Computed values

At the GGA-PBE level, La3RuAl2O9 [P4/mmm, No. 123] shows a magnetic moment of 0.1 μB per atom.
According to HSE06@PBE, Hf3ZrSe8 [C2/m] (C2/m order) has a computed band gap of 1.2 eV.
According to LAK, W4Ag [Fmmm, No. 69] has a density of states within about 0.2 eV of the Fermi level of 0.510 states/eV per atom.
According to PET-OMat-S (machine-learned potential), magnesium metastannate [R3c, No. 161] (uniaxial [0001] strain of -3%, laterally clamped) has a lowest optical phonon at the zone centre (negative if imaginary) of 185.9 cm⁻¹.
According to GGA-PBEsol, Ti5NbN6 [C2/m] (+3% biaxial strain in the (001) plane) has a volume of 10 Å³ per atom.
According to HSE, a sheet of SnS (+1.6% uniaxial strain along a shortest lattice vector) (remark: doubtful: the k-points may have missed a band edge, or a crossing of bands) has an ionization energy of 4.8 eV.
At the rev-vdW-DF2 level, alpha-germanium monosulfide shows a density of 4.157 g/cm³, a mean distance to the nearest neighbour of 2.458 Å, a lattice constant a of 10.60 Å, a lattice constant b of 3.688 Å, a lattice constant c of 4.280 Å and a mean distance from the Ge site to its 3 nearest neighbours of 2.464 Å. In experiments on GeS (Pnma), the density is 4.2 g/cm³ (orthorhombic, B16 type) and a = 10.494, b = 3.642, c = 4.305 Å (orthorhombic layered, single crystal, 300 K, single-crystal XRD, on the paper's own axes).
According to PET-OMat-S (machine-learned potential), hexagonal yttrium orthoaluminate [P63/mmc, No. 194] ((11-20) in-plane biaxial strain of +4.5%) has an energy relative to the unstrained cell of 39.52 meV/atom and a mean in-plane stress, positive in tension of 11.54 GPa.
At the PET-OMAD-S (machine-learned potential) level, ordered Cd0.5Hg0.5Se [P3m1, No. 156] (-1.2% strain applied along the [1-100] axis) shows a lowest optical phonon at the zone centre (negative if imaginary) of 23.87 cm⁻¹.
According to GGA-PBEsol, CaZrMn2Co2 [Imm2, No. 44] ((001) in-plane biaxial strain of -1%) has a magnetic moment of 0.8 μB per atom.
According to GGA-PBEsol, Au4In3Sn [Pmm2] (+1.5% biaxial strain in the (010) plane) (remark: doubtful: the k-mesh, or the interpolation on it, may be too coarse) has a density of states within about 0.2 eV of the Fermi level of 0.310 states/eV per atom.
At the GGA-PBEsol level, Fe4Ni [Fmmm, No. 69] ((001) in-plane biaxial strain of -1%) shows a density of states within about 0.2 eV of the Fermi level of 1.063 states/eV per atom, a spin polarisation near the Fermi level of 9.07 %, a largest spin moment on one atom of 2.289 μB, an energy relative to the unstrained cell of 2.831 meV/atom and a mean in-plane stress, positive in tension of -4.055 GPa.